Computed values

B4 MgS, -1.6% (0001) biaxial strain / GLLB-SC / calculated Eg: 6.50 eV
HfZrO4 [P-4m2], -1% (001) biaxial strain / GW (G₀W₀@PBEsol) / calculated Eg: 6.05 eV
GaInSe2 [I222], ε = +1% along [010], all other strain components zero / DFT-PBEsol / calculated Eg: 0.00 eV
CuCo6 [P-3m1] / DFT-PBEsol / calculated Eg: 0.00 eV
MgPbS2 [R3m], at 2 GPa / DFT (LDA) / calculated Eg: 0.94 eV
AlGaHgO4 [R3m], +3% [11-20]/[0001] shear strain / DFT-PBEsol (remark: doubtful: the cells may differ in a second way, such as a distortion that only some of them made, so their differences needn't come from the stated change) / calculated Eg: 0.88 eV
ScB2N3 [C2/m] / DFT-HSE06 (remark: doubtful: the cells may differ in a second way, such as a distortion that only some of them made, so their differences needn't come from the stated change) / calculated Eg: 2.75 eV
Pt3S2Se4 [Cm], +1% strain applied along the [001] axis / DFT-PBE / calculated Eg: 0.00 eV
GaCr3O [Pm-3m], at 5 GPa / DFT-PBEsol / calculated Eg: 0.00 eV
anatase HfO2 [I41/amd] / PBE0@PBE / calculated Eg: 7.02 eV [experimental value: HfO2 (phase not stated): band gap 5.8 eV (approximate)]
SrCaVMnO6 [Pmmm] / DFT-PBEsol (remark: doubtful) / calculated Eg: 0.00 eV
In3AlSb2As2 [C2] / rSCAN / calculated Eg: 0.46 eV
Bi2Pb2Se5 [P-3m1], (0001) biaxial strain, ε∥ = +2%, ε⊥ = 0 / DFT-PBEsol / calculated Eg: 0.34 eV
rutile-type RuO2 / MS2 / calculated Eg: 0.00 eV [experimental value: band gap 0 eV (a metal, no gap)]
GaIn2Sc2N5 [R3m] / TPSS / calculated Eg: 1.87 eV
AgMo [Pmma] / DFT-PBE / calculated Eg: 0.00 eV